A (112) slab of TaWPt₂ in I-4m2, #119 was studied in DFT (r2SCAN), where its surface energy equals 2.10 J/m2. Y₂Ir₇ in P6₃/mmc, #194 was studied in DFT (r2SCAN), where its volume equals 17.4 A^3/atom. Sc₂₄Mg₈B₃₂F₃ in P3m1, #156 was studied in DFT (r2SCAN) (remark: the magnetic order is undecided), where its largest atom-resolved magnetic moment equals 0.45 μB, its magnetization equals 0.04 T, its magnitude of the spin polarisation of the Fermi-level density of states equals 1 % and its magnetic energy difference ΔE = E_other − EFM (lowest-energy other order) equals 0.0 meV per magnetic atom. A (012) slab of Zr₂Co₂Ga₃Al₇ in Pma2, #28 (NM calculation) was studied in DFT (r2SCAN), where its surface energy equals 1.45 J/m2. Within r²SCAN+rVV10, AcNbO4 in P2/c is found to have a magnetic moment per atom of 0.00 μB per atom. Within DFT (r2SCAN), Zr3N4 in R-3m is found to have a volume of 12.3 A^3/atom. Experiment gives Zr3N4 (I-43d) a volume of 10.94 Å³/atom (diffraction). Within DFT (r2SCAN), a (001) slab of RuTeSe in Pbca, #61 is found to have a surface energy of 0.90 J/m2. Hf₂PbB₃ in P-6m2, #187 was studied in DFT (r2SCAN), where its formation energy equals -0.78 eV atom⁻¹.